W3ReS8 [P-6m2], under 1.5 GPa by PBE => computed bandgap energy 0.00 eV
tantalum disilicide [Fm$\bar{3}$m] by r2SCAN+rVV10 => average volume per atom 18.1 Å³ per atom [lab value: TaSi2 (P6422): volume = 14.47 Å³/atom (diffraction)]
ordered PbGe$_{0.5}$Si$_{0.5}$O$_4$ [C2/m] by vdW-DF-C09 => CBM effective mass 0.54 m_0
Mo3ReS4Te4 [Pm], under 0.5 GPa by PBEsol => computed bandgap energy 0.00 eV
RhIrO$_4$ [Cmmm], sheared by +1.12% between the [100] and [001] axes by PET-OMat-S (machine-learned potential) => ΔE vs. the undeformed cell 0.470 meV per atom, shear stress 1.258 GPa
Tl$_2$SbBi [P4/mmm], -1% uniaxial deformation along [001] by PET-OMAD-S (machine-learned potential) => average volume per atom 29.0 Å³ per atom
Ca$_2$TiPbO$_6$ [P4/mmm] by PBE => E$_f$ -2.20 eV/atom
ordered WS$_{1.5}$Se$_{0.5}$ [P3m1], +2% uniaxial deformation along [11$\bar{2}$0] by PBE (remark: doubtful) => CBM effective mass 0.53 m_0
ZrTiGe2Si2 [P2] by r²SCAN => distance from zirconium to the closest atom in its first coordination shell 2.675 Å, maximum first-shell Zr–neighbour separation r$_{max}$ 3.371 Å
Ba2Co2CrF12 [P-1] by PBE+U => highest spin moment of any atom 3.040 μB
cubic lanthanum dihydride by PBE => bulk modulus 62 GPa [lab value: bulk modulus = 66.7 GPa (at room temperature, by high-pressure x-ray diffraction)]
ordered Mg$_{0.5}$Hg$_{0.5}$Se [P3m1] by MACE-MPA-0 (machine-learned potential) => lowest zone-center optical phonon frequency (negative if imaginary) 40.74 cm⁻¹